Simulation summary

At the DFT-r2SCAN level, Sr$_4$O$_3$ [R$\bar{3}$m] (spin-orbit: if heavy) shows an electron-phonon resistivity at 300 K along the direction of highest conductivity of 40.31 micro-ohm cm, a resistivity anisotropy ρ$_{max}$/ρ$_{min}$ of 420.93, a phonon contribution to the resistivity at 77 K from Ziman's formula with the r2SCAN functional and any spin-orbit coupling (SOC) correction of 8.96 micro-ohm cm, a temperature coefficient of the phonon-limited resistivity at 300 K (r2SCAN, with any spin-orbit correction) of 0.376 % per K, an electron Drude lifetime τ$_D$ at T = 300 K from r2SCAN, with spin–orbit correction if any of 31.0 fs and a r2SCAN plasma energy including any spin-orbit correction of 1.62 eV.
At the DFT-r2SCAN level, ScGeSi [Cmcm] (spin-orbit: if heavy) shows an electron-phonon resistivity at 300 K along the direction of highest conductivity of 15.88 micro-ohm cm, a resistivity anisotropy ρ$_{max}$/ρ$_{min}$ of 2.36, a phonon contribution to the resistivity at 77 K from Ziman's formula with the r2SCAN functional and any spin-orbit coupling (SOC) correction of 2.64 micro-ohm cm, a temperature coefficient of the phonon-limited resistivity at 300 K (r2SCAN, with any spin-orbit correction) of 0.379 % per K, an electron Drude lifetime τ$_D$ at T = 300 K from r2SCAN, with spin–orbit correction if any of 7.6 fs and a r2SCAN plasma energy including any spin-orbit correction of 5.44 eV.
At the DFT-PBEsol level, NiAs-type chromium(II) telluride shows an electron-phonon resistivity at 300 K along the direction of highest conductivity of 23.59 micro-ohm cm, an average phonon-limited current spin polarization of 6 %, a magnitude of the average transport spin polarization (electron–phonon scattering only) of 6 % and a phonon-limited current spin polarization P, maximized over direction of 12 %.
At the DFT-r2SCAN level, Y$_4$N$_3$ [R$\bar{3}$m] shows an electron-phonon resistivity at 300 K along the direction of highest conductivity of 21.65 micro-ohm cm.
According to DFT-r2SCAN, TiBeSi [P6$_3$/mmc] (spin-orbit: if heavy) has an electron-phonon resistivity at 300 K along the direction of highest conductivity of 10.64 micro-ohm cm, a resistivity anisotropy ρ$_{max}$/ρ$_{min}$ of 1.42, a phonon contribution to the resistivity at 77 K from Ziman's formula with the r2SCAN functional and any spin-orbit coupling (SOC) correction of 0.98 micro-ohm cm, a temperature coefficient of the phonon-limited resistivity at 300 K (r2SCAN, with any spin-orbit correction) of 0.436 % per K, an electron Drude lifetime τ$_D$ at T = 300 K from r2SCAN, with spin–orbit correction if any of 32.5 fs and a r2SCAN plasma energy including any spin-orbit correction of 3.37 eV.
At the DFT-r2SCAN level, Sc2Mg5N [R-3m] (spin-orbit: if heavy) shows an electron-phonon resistivity at 300 K along the direction of highest conductivity of 13.47 micro-ohm cm, a resistivity anisotropy ρ$_{max}$/ρ$_{min}$ of 3.94, a phonon contribution to the resistivity at 77 K from Ziman's formula with the r2SCAN functional and any spin-orbit coupling (SOC) correction of 1.94 micro-ohm cm, a temperature coefficient of the phonon-limited resistivity at 300 K (r2SCAN, with any spin-orbit correction) of 0.399 % per K, an electron Drude lifetime τ$_D$ at T = 300 K from r2SCAN, with spin–orbit correction if any of 13.5 fs and a r2SCAN plasma energy including any spin-orbit correction of 4.50 eV.
At the DFT-PBEsol level, hexagonal molybdenum monophosphide shows an electron-phonon resistivity at 300 K along the direction of highest conductivity of 8.29 micro-ohm cm, a resistivity anisotropy ρ$_{max}$/ρ$_{min}$ of 1.37, a resistivity due to phonon scattering at 77 K, calculated with Ziman's formula of 0.88 micro-ohm cm, a temperature coefficient of the phonon-limited resistivity at 300 K of 0.411 % per K, a Drude relaxation time at 300 K of 15.6 fs and a plasma frequency (PBEsol) of 5.56 eV.
According to DFT-PBEsol, FeNi$_2$Pt [P4/mmm] has an electron-phonon resistivity at 300 K along the direction of highest conductivity of 3.06 micro-ohm cm, an average phonon-limited current spin polarization of 90 %, a magnitude of the average transport spin polarization (electron–phonon scattering only) of 90 % and a phonon-limited current spin polarization P, maximized over direction of 90 %.
At the DFT-PBEsol level, Fe$_6$Co$_2$Sn [R$\bar{3}$] shows an electron-phonon resistivity at 300 K along the direction of highest conductivity of 6.22 micro-ohm cm, an average phonon-limited current spin polarization of 91 %, a magnitude of the average transport spin polarization (electron–phonon scattering only) of 91 % and a phonon-limited current spin polarization P, maximized over direction of 92 %.
According to DFT-PBEsol, YMnCo$_4$ [I$\bar{4}$m2] (remark: relaxed again into space group F-43m) has an electron-phonon resistivity at 300 K along the direction of highest conductivity of 20.85 micro-ohm cm, an average phonon-limited current spin polarization of 77 %, a magnitude of the average transport spin polarization (electron–phonon scattering only) of 77 % and a phonon-limited current spin polarization P, maximized over direction of 77 %.
According to DFT-PBEsol, FeCo$_2$Ni$_3$ [Cmmm] has an electron-phonon resistivity at 300 K along the direction of highest conductivity of 2.12 micro-ohm cm, an average phonon-limited current spin polarization of 95 %, a magnitude of the average transport spin polarization (electron–phonon scattering only) of 95 % and a phonon-limited current spin polarization P, maximized over direction of 96 %.
At the DFT-PBEsol level, Fe$_2$NiH [I4/mmm] shows an electron-phonon resistivity at 300 K along the direction of highest conductivity of 7.34 micro-ohm cm, an average phonon-limited current spin polarization of 79 %, a magnitude of the average transport spin polarization (electron–phonon scattering only) of 79 % and a phonon-limited current spin polarization P, maximized over direction of 80 %.
As measured, HfN (Fm-3m) has a plasma energy of 8.09 eV (film, 295 K, Drude-Lorentz fit to published optical spectra). According to DFT-r2SCAN, hafnium(III) nitride [P6$_3$/mmc] has an electron-phonon resistivity at 300 K along the direction of highest conductivity of 20.05 micro-ohm cm, a resistivity anisotropy ρ$_{max}$/ρ$_{min}$ of 2.20, a Ziman resistivity ρ$_e$-ph at T = 77 K (r²SCAN) of 3.48 micro-ohm cm, a r2SCAN relative temperature coefficient of the electron-phonon resistivity, d(ln ρ)/dT, at 300 K of 0.437 % per K, a Drude relaxation time at 300 K (r2SCAN) of 24.2 fs and an intraband plasma energy at the r2SCAN level of 2.53 eV.
At the DFT-PBEsol level, Rh$_3$Sn$_2$Bi [P$\bar{6}$2m] shows an electron-phonon resistivity at 300 K along the direction of highest conductivity of 7.03 micro-ohm cm, a resistivity anisotropy ρ$_{max}$/ρ$_{min}$ of 7.74, a resistivity due to phonon scattering at 77 K, calculated with Ziman's formula of 3.07 micro-ohm cm, a temperature coefficient of the phonon-limited resistivity at 300 K of 0.352 % per K, a Drude relaxation time at 300 K of 19.8 fs and a plasma frequency (PBEsol) of 3.84 eV.
According to DFT-PBEsol, CoNi$_6$Zn [Fm$\bar{3}$m] has an electron-phonon resistivity at 300 K along the direction of highest conductivity of 3.77 micro-ohm cm, an average phonon-limited current spin polarization of 79 %, a magnitude of the average transport spin polarization (electron–phonon scattering only) of 79 % and a phonon-limited current spin polarization P, maximized over direction of 79 %.
At the DFT-r2SCAN level, Hf$_2$TlC [R$\bar{3}$m] shows an electron-phonon resistivity at 300 K along the direction of highest conductivity of 8.84 micro-ohm cm, a resistivity anisotropy ρ$_{max}$/ρ$_{min}$ of 4.13, a Ziman resistivity ρ$_e$-ph at T = 77 K (r²SCAN) of 1.95 micro-ohm cm, a r2SCAN relative temperature coefficient of the electron-phonon resistivity, d(ln ρ)/dT, at 300 K of 0.385 % per K, a Drude relaxation time at 300 K (r2SCAN) of 20.3 fs and an intraband plasma energy at the r2SCAN level of 4.51 eV.
At the DFT-r2SCAN level, Zr2CuGa3 [Cm] shows an electron-phonon resistivity at 300 K along the direction of highest conductivity of 21.17 micro-ohm cm.
At the DFT-r2SCAN level, LiRu$_7$Rh$_4$ [P$\bar{6}$m2] (spin-orbit: if heavy) shows an electron-phonon resistivity at 300 K along the direction of highest conductivity of 7.57 micro-ohm cm, a resistivity anisotropy ρ$_{max}$/ρ$_{min}$ of 8.84, a phonon contribution to the resistivity at 77 K from Ziman's formula with the r2SCAN functional and any spin-orbit coupling (SOC) correction of 1.24 micro-ohm cm, a temperature coefficient of the phonon-limited resistivity at 300 K (r2SCAN, with any spin-orbit correction) of 0.378 % per K, an electron Drude lifetime τ$_D$ at T = 300 K from r2SCAN, with spin–orbit correction if any of 10.3 fs and a r2SCAN plasma energy including any spin-orbit correction of 6.66 eV.
According to DFT-r2SCAN, LiPdGa [P3m1] (spin-orbit: if heavy) has an electron-phonon resistivity at 300 K along the direction of highest conductivity of 19.92 micro-ohm cm, a resistivity anisotropy ρ$_{max}$/ρ$_{min}$ of 1.39, a phonon contribution to the resistivity at 77 K from Ziman's formula with the r2SCAN functional and any spin-orbit coupling (SOC) correction of 4.27 micro-ohm cm, a temperature coefficient of the phonon-limited resistivity at 300 K (r2SCAN, with any spin-orbit correction) of 0.355 % per K, an electron Drude lifetime τ$_D$ at T = 300 K from r2SCAN, with spin–orbit correction if any of 7.5 fs and a r2SCAN plasma energy including any spin-orbit correction of 5.46 eV.
According to DFT-r2SCAN, ScZrZnGa$_3$Al$_{10}$ [P4mm] has an electron-phonon resistivity at 300 K along the direction of highest conductivity of 9.32 micro-ohm cm, a resistivity anisotropy ρ$_{max}$/ρ$_{min}$ of 2.99, a Ziman resistivity ρ$_e$-ph at T = 77 K (r²SCAN) of 1.32 micro-ohm cm, a r2SCAN relative temperature coefficient of the electron-phonon resistivity, d(ln ρ)/dT, at 300 K of 0.389 % per K, a Drude relaxation time at 300 K (r2SCAN) of 12.5 fs and an intraband plasma energy at the r2SCAN level of 5.72 eV.
At the DFT-PBEsol level, gamma-molybdenum monocarbide [P$\bar{6}$m2] shows an electron-phonon resistivity at 300 K along the direction of highest conductivity of 7.13 micro-ohm cm, a resistivity anisotropy ρ$_{max}$/ρ$_{min}$ of 1.21, a resistivity due to phonon scattering at 77 K, calculated with Ziman's formula of 0.30 micro-ohm cm, a temperature coefficient of the phonon-limited resistivity at 300 K of 0.542 % per K, a Drude relaxation time at 300 K of 35.2 fs and a plasma frequency (PBEsol) of 4.28 eV.
According to DFT-PBEsol, Sc$_3$TaN$_4$ [P6$_3$/mmc] has an electron-phonon resistivity at 300 K along the direction of highest conductivity of 18.92 micro-ohm cm, a resistivity anisotropy ρ$_{max}$/ρ$_{min}$ of 1.17, a resistivity due to phonon scattering at 77 K, calculated with Ziman's formula of 0.77 micro-ohm cm, a temperature coefficient of the phonon-limited resistivity at 300 K of 0.553 % per K, a Drude relaxation time at 300 K of 55.8 fs and a plasma frequency (PBEsol) of 2.10 eV.
At the DFT-PBEsol level, FeCoNi$_6$ [Fm$\bar{3}$m] shows an electron-phonon resistivity at 300 K along the direction of highest conductivity of 2.08 micro-ohm cm, an average phonon-limited current spin polarization of 93 %, a magnitude of the average transport spin polarization (electron–phonon scattering only) of 93 % and a phonon-limited current spin polarization P, maximized over direction of 93 %.
At the DFT-r2SCAN level, ScAu$_4$ [I4/m] shows an electron-phonon resistivity at 300 K along the direction of highest conductivity of 10.96 micro-ohm cm, a resistivity anisotropy ρ$_{max}$/ρ$_{min}$ of 1.02, a Ziman resistivity ρ$_e$-ph at T = 77 K (r²SCAN) of 2.16 micro-ohm cm, a r2SCAN relative temperature coefficient of the electron-phonon resistivity, d(ln ρ)/dT, at 300 K of 0.350 % per K, a Drude relaxation time at 300 K (r2SCAN) of 19.7 fs and an intraband plasma energy at the r2SCAN level of 4.74 eV.
According to DFT-r2SCAN, ZrGeSi [Cmcm] (spin-orbit: if heavy) has an electron-phonon resistivity at 300 K along the direction of highest conductivity of 14.90 micro-ohm cm, a resistivity anisotropy ρ$_{max}$/ρ$_{min}$ of 3.81, a phonon contribution to the resistivity at 77 K from Ziman's formula with the r2SCAN functional and any spin-orbit coupling (SOC) correction of 2.34 micro-ohm cm, a temperature coefficient of the phonon-limited resistivity at 300 K (r2SCAN, with any spin-orbit correction) of 0.386 % per K, an electron Drude lifetime τ$_D$ at T = 300 K from r2SCAN, with spin–orbit correction if any of 21.9 fs and a r2SCAN plasma energy including any spin-orbit correction of 3.30 eV.
According to DFT-PBEsol, FeCo$_3$ [Pm$\bar{3}$m] has an electron-phonon resistivity at 300 K along the direction of highest conductivity of 2.55 micro-ohm cm, an average phonon-limited current spin polarization of 89 %, a magnitude of the average transport spin polarization (electron–phonon scattering only) of 89 % and a phonon-limited current spin polarization P, maximized over direction of 89 %.
At the DFT-PBEsol level, Fe3Co2Al [P-3m1] shows an electron-phonon resistivity at 300 K along the direction of highest conductivity of 10.02 micro-ohm cm, an average phonon-limited current spin polarization of 81 %, a magnitude of the average transport spin polarization (electron–phonon scattering only) of 81 % and a phonon-limited current spin polarization P, maximized over direction of 86 %.
At the DFT-PBEsol level, CsCl-type ruthenium monosilicide shows an electron-phonon resistivity at 300 K along the direction of highest conductivity of 4.17 micro-ohm cm, a resistivity anisotropy ρ$_{max}$/ρ$_{min}$ of 1.00, a resistivity due to phonon scattering at 77 K, calculated with Ziman's formula of 0.56 micro-ohm cm, a temperature coefficient of the phonon-limited resistivity at 300 K of 0.385 % per K, a Drude relaxation time at 300 K of 35.9 fs and a plasma frequency (PBEsol) of 5.72 eV.
According to DFT-r2SCAN, CsK8Br [I4/mmm] has an electron-phonon resistivity at 300 K along the direction of highest conductivity of 6.59 micro-ohm cm.
According to DFT-r2SCAN, DyAlB4 [Pbam] has an electron-phonon resistivity at 300 K along the direction of highest conductivity of 7.23 micro-ohm cm, a resistivity anisotropy ρ$_{max}$/ρ$_{min}$ of 2.52, a Ziman resistivity ρ$_e$-ph at T = 77 K (r²SCAN) of 0.72 micro-ohm cm, a r2SCAN relative temperature coefficient of the electron-phonon resistivity, d(ln ρ)/dT, at 300 K of 0.534 % per K, a Drude relaxation time at 300 K (r2SCAN) of 24.2 fs and an intraband plasma energy at the r2SCAN level of 4.10 eV.
According to DFT-r2SCAN, RbZr$_5$N$_6$ [P$\bar{3}$m1] has an electron-phonon resistivity at 300 K along the direction of highest conductivity of 46.68 micro-ohm cm, a resistivity anisotropy ρ$_{max}$/ρ$_{min}$ of 72.91, a Ziman resistivity ρ$_e$-ph at T = 77 K (r²SCAN) of 7.70 micro-ohm cm, a r2SCAN relative temperature coefficient of the electron-phonon resistivity, d(ln ρ)/dT, at 300 K of 0.410 % per K, a Drude relaxation time at 300 K (r2SCAN) of 3.8 fs and an intraband plasma energy at the r2SCAN level of 4.29 eV.
According to DFT-r2SCAN, Ti$_2$SiC [P6$_3$/mmc] (spin-orbit: if heavy) has an electron-phonon resistivity at 300 K along the direction of highest conductivity of 17.04 micro-ohm cm, a resistivity anisotropy ρ$_{max}$/ρ$_{min}$ of 1.11, a phonon contribution to the resistivity at 77 K from Ziman's formula with the r2SCAN functional and any spin-orbit coupling (SOC) correction of 1.91 micro-ohm cm, a temperature coefficient of the phonon-limited resistivity at 300 K (r2SCAN, with any spin-orbit correction) of 0.413 % per K, an electron Drude lifetime τ$_D$ at T = 300 K from r2SCAN, with spin–orbit correction if any of 12.4 fs and a r2SCAN plasma energy including any spin-orbit correction of 4.74 eV.